| crystal | space group | system | functional | theoretical band gap [eV] | observed |
|---|---|---|---|---|---|
| ordered PdSn0.5Ge0.5(100) surface | Pmn2_1 | d_slab = 7.1 Å | DFT-PBEsol | 0.00 | - |
| half-Heusler NiHfSi | - | - | DFT-HSE06 | 0.89 | - |
| ordered Zr0.5Ti0.5Si(010) surface | P2_1/m | d_slab = 7.4 Å | DFT-r2SCAN | 0.00 | - |
| Na2SO4-V | - | - | DFT (LDA) | 5.25 | - |
| ScSbSe2Te | - | nanosheet | DFT-HSE06 | 1.88 | - |
| PtS | - | slab model of the (101) surface, ~9 Å thick, outermost S replaced by O | SCAN | 0.48 | - |
| ordered Sb2S0.5SeTe1.5 | Cm | nanosheet, 1 ML | PBE+D3(BJ) | 0.65 | - |
| MgHgSe2 | P-4m2 | - | PBEsol+D3(BJ) | 0.83 | - |
| ScVB2 | P21/m | (010) surface, 9.2 Å film | r²SCAN+rVV10 | 0.00 | - |
| GaAl2P2As(010) surface | Imm2 | d_slab = 11.7 Å | DFT-PBEsol | 0.96 | - |
| alpha-cristobalite SiO2 | P41212 | (100) surface, 10.1 Å film | DFT-PBEsol | 2.29 | bulk SiO2 (amorphous, fused silica): band gap = 9.0 eV (298 K) |
| rock-salt NaCl(001) surface | Fm-3m | d_slab = 14.0 Å | DFT-PBEsol | 5.02 | bulk NaCl (NaCl structure, Fm-3m): band gap = 8.5 eV (approximate value) |
| Pb3SSeTe | P3m1 | (11-20) surface, 8.7 Å film | HSE06@PBE | 1.62 | - |
| InNaSe2(11-20) surface | R-3m | d_slab = 7.9 Å | HSE06@PBE | 2.65 | - |
| CuPt-ordered InGaAs2 | R3m | - | DFT (LDA) | 0.00 | Ga0.5In0.5As (alloy, F-43m): band gap = 0.72 eV (polycrystal, 300 K, direct, n = 5e16 to 2.5e18 cm-3, photoconductivity) |
| HfSiC2(11-20) surface | P3m1 | d_slab = 5.0 Å | HSE03 | 0.00 | - |
| NbTaScYO8 | P2 | - | r²SCAN+rVV10 | 4.11 | - |
| MoW2Ta2 | Cm | - | LDA+SOC | 0.00 | - |
| ordered AlP0.8As0.2 | R3m | - | DFT-HSE06 | 2.02 | - |
| B3 AlP | - | - | DFT-HSE06 | 2.30 | band gap = 2.45 eV (zincblende, 298 K, indirect) |
| ordered Si0.5Ge0.5O2(010) surface | Cmmm | d_slab = 9.3 Å | HSE06@PBE | 3.60 | - |
| SiS2 | P2_1/c | - | DFT-HSE06 | 3.98 | - |
| Nb3Ta2ZrN6 | Pm | - | DFT-PBEsol | 0.00 | - |
| NaCl-type SrTe | - | - | DFT-r2SCAN | 2.17 | smallest direct gap = 3.6 eV (optical spectroscopy) |